half-Heusler LuNiBi | DFT-r2SCAN | calculated minimum vertical gap between the valence and conduction bands 0.49 eV
NaZnAs (#62) | HSE06+D3 | calculated minimum vertical gap between the valence and conduction bands 1.44 eV | crystallographic density D_x 4.96 g/cm³ | formation energy with respect to competing phases -143 meV per atom
RbAlTe2 (#119) | r2SCAN+rVV10 | calculated minimum vertical gap between the valence and conduction bands 1.86 eV
MgSb2O6 (magnesium antimonate) (#162) | DFT-HSE06 | calculated minimum vertical gap between the valence and conduction bands 4.33 eV; vs experiment: MgSb2O6 (P42/mnm): optical gap = 4.05 eV (the middle of three measurements from 3.86 to 4.3 eV, at an unstated temperature)
CdInBr3 (Pnma) | DFT-HSE06 | calculated minimum vertical gap between the valence and conduction bands 1.92 eV
spinel Y2CdS4 (#227) | DFT-HSE06 | calculated minimum vertical gap between the valence and conduction bands 2.11 eV
Cs2LiVCl6 (Fm-3m) | r2SCAN+rVV10 | calculated minimum vertical gap between the valence and conduction bands 0.80 eV
SnF2 (stannous fluoride) (#136) | DFT-HSE06 | calculated minimum vertical gap between the valence and conduction bands 3.75 eV
Pb3TiO6 (P4bm) | DFT-HSE06 | calculated minimum vertical gap between the valence and conduction bands 2.19 eV | calculated band-gap energy (incl. SOC) 2.15 eV
PdP4S5 (#136) | DFT-r2SCAN | calculated minimum vertical gap between the valence and conduction bands 1.52 eV
NaSrP (#129) | DFT-r2SCAN | calculated minimum vertical gap between the valence and conduction bands 1.60 eV
SrPb2Cl6 (#157) | DFT-HSE06 | calculated minimum vertical gap between the valence and conduction bands 4.11 eV
K2Pb2Se3 (#146) | DFT-HSE06 | calculated minimum vertical gap between the valence and conduction bands 2.26 eV
TlTeO2F (#8) | r2SCAN+rVV10 | calculated minimum vertical gap between the valence and conduction bands 2.90 eV
Tl3GaF6 (#225) | DFT-HSE06 | calculated minimum vertical gap between the valence and conduction bands 4.25 eV
ZnAl2SiP4 (Pmn21) | r2SCAN+rVV10 | calculated minimum vertical gap between the valence and conduction bands 1.95 eV
MgGa2SiN4 (#121) | DFT-HSE06 | calculated minimum vertical gap between the valence and conduction bands 4.39 eV | crystallographic density D_x 4.71 g/cm³ | formation energy with respect to competing phases 30 meV per atom
RbCd4As3 (R-3m) | DFT-HSE06 | calculated minimum vertical gap between the valence and conduction bands 0.06 eV
Cs2TlIrF6 (Fm-3m) | DFT-HSE06 | calculated minimum vertical gap between the valence and conduction bands 4.22 eV
CdAs (Pbca) | DFT-HSE06 | calculated minimum vertical gap between the valence and conduction bands 0.90 eV
Bi2Se3 (bismuth selenide) (#12) | DFT-HSE06 | calculated minimum vertical gap between the valence and conduction bands 0.88 eV; vs experiment: Bi2Se3 (layered, ambient-pressure phase, R-3m): band gap = 0.16 eV (optical)
K2SO3 (potassium sulfite) (#164) | DFT-HSE06 | calculated minimum vertical gap between the valence and conduction bands 6.61 eV
Na2PdCl4 (sodium tetrachloropalladate) (#123) | DFT-r2SCAN | calculated minimum vertical gap between the valence and conduction bands 1.43 eV
K2Na2ZnP2 (#166) | DFT-HSE06 | calculated minimum vertical gap between the valence and conduction bands 1.60 eV
Bi2O2S (bismuth oxysulfide) (#139) | DFT-HSE06 | calculated minimum vertical gap between the valence and conduction bands 2.36 eV
Ca2SnO4 (calcium orthostannate) (#55) | DFT-HSE06 | calculated minimum vertical gap between the valence and conduction bands 4.61 eV | calculated band-gap energy (incl. SOC) 4.55 eV | crystallographic density D_x 4.79 g/cm³ | formation energy with respect to competing phases -24 meV per atom; vs experiment: band gap = 5.05 eV
Ba2HfS4 (#139) | DFT-HSE06 | calculated minimum vertical gap between the valence and conduction bands 1.81 eV | crystallographic density D_x 5.01 g/cm³ | formation energy with respect to competing phases 2 meV per atom
PaO2(IO3) (Pna21) | DFT-HSE06 | calculated minimum vertical gap between the valence and conduction bands 4.91 eV | calculated band-gap energy (incl. SOC) 4.39 eV
Ba2TiTeO6 (#225) | DFT-HSE06 | calculated minimum vertical gap between the valence and conduction bands 2.45 eV | crystallographic density D_x 6.42 g/cm³ | formation energy with respect to competing phases 164 meV per atom
PbCdF4 (#123) | DFT-HSE06 | calculated minimum vertical gap between the valence and conduction bands 5.25 eV
Rb2LiCuTe2 (#115) | DFT-HSE06 | calculated minimum vertical gap between the valence and conduction bands 2.09 eV
K4S3Cl2 (#26) | r2SCAN+rVV10 | calculated minimum vertical gap between the valence and conduction bands 1.69 eV